First-principles data

We ran DFT-PBE on delafossite silver cobalt oxide in No. 166 and found that its E_f is -0.8 eV per atom.

We ran DFT (r2SCAN) on URuP in No. 62 and found that its calculated density is 11.95 g/cm3, its energy above the convex hull of competing phases is 64 meV/atom, its cohesive energy of the solid is 5.94 eV per atom and its electronic density of states at the Fermi level N(EF) is 0.87 per eV per atom.

We ran DFT (r2SCAN) on EuIrGe3 in I4mm and found that its net magnetic moment μ is 0.0 μ_B/atom. In the lab, it shows a saturation moment per atom of 1.4 μB (single crystal, in a saturating field, high-field magnetization).

When V4BeSiSb2 in I4/mcm (no spin) is calculated with DFT (r2SCAN), the E_f is -0.1 eV per atom.